Calculated properties

[PBE] α-quartz GeO₂, (0001) plane strained biaxially by +2.4%: cell volume per atom = 14.9 A^3/atom [observed: unstrained GeO2 (P3221): volume = 13.53 Å³/atom (diffraction)]
[r²SCAN] Al₃P₂As (space group Pmm2): cell volume per atom = 21.3 A^3/atom
[PET-OMat-S (machine-learned potential)] LiLaGeP2 (space group Pmmm): cell volume per atom = 19.4 A^3/atom
[rVV10] alpha-BeCl2 (space group Ibam), -2% biaxial strain in the (100) plane: cell volume per atom = 21.1 A^3/atom [observed: unstrained BeCl2 (Ibam): volume = 22.58 Å³/atom (diffraction)]
[PBE+U] Fe₂Cr₂Li₃O₈ (space group C2/m): cell volume per atom = 9.9 A^3/atom
[PBEsol] ordered Si₂.₅Sn₀.₅C₂ (space group R3m): cell volume per atom = 13.8 A^3/atom
[PBE+SOC] LiY6Ag (space group P-6m2): cell volume per atom = 28.7 A^3/atom
[PBE] CaReH9 (space group P63/mmc): cell volume per atom = 8.4 A^3/atom